Crystal & Space group & expt. & Theory & Result \\
\hline
orthorhombic CoSe₂ & Pnnm & density 7.23 g/cm³ (marcasite, from X-ray cell) & r2SCAN+rVV10 & mass density 6.99 g/cm³; signed distance to the hull of all other phases (positive above) -46 meV/atom; atomization energy per atom 3.83 eV atom⁻¹; density of states at the Fermi energy 0.29 per eV per atom \\
SnHfCuO₅ & P2₁2₁2₁ & - & r2SCAN+rVV10 & mass density 7.63 g/cm³; signed distance to the hull of all other phases (positive above) 159 meV/atom; atomization energy per atom 5.79 eV atom⁻¹ \\
CrSn3P4 & C2/m & - & r2SCAN+rVV10 & highest magnetic moment on any atom 2.62 μ_B; magnetization 0.00 T; absolute spin polarisation at the Fermi level 0.00 %; min(E_non-FM) − E_FM -24 meV per magnetic atom \\
Heusler GaTiFe₂ & - & volume 12.54 Å³/atom (diffraction) & DFT (r2SCAN) & volume per atom 12 Å^3/atom \\
RuCrP(100) & Pnma & - & DFT (r2SCAN) & surface energy per unit area 2.0 J/m² \\
CrAuS₂(213̄0) & P6₃/mmc & - & DFT (r2SCAN) & surface energy per unit area 0.7 J/m² \\
Mg2Be2ON2 & R-3m & - & AFQMC on the volume (with the RPA's size correction) & V_0 (AFQMC) 8.12 Å^3/atom; AFQMC volume correction 0.7 %; bulk modulus K calculated with AFQMC 183 GPa \\
BiPb₂NaTeSe₃ & Pmmm & - & r2SCAN+rVV10 & elastic shear modulus 28 GPa; elastic modulus 72 GPa \\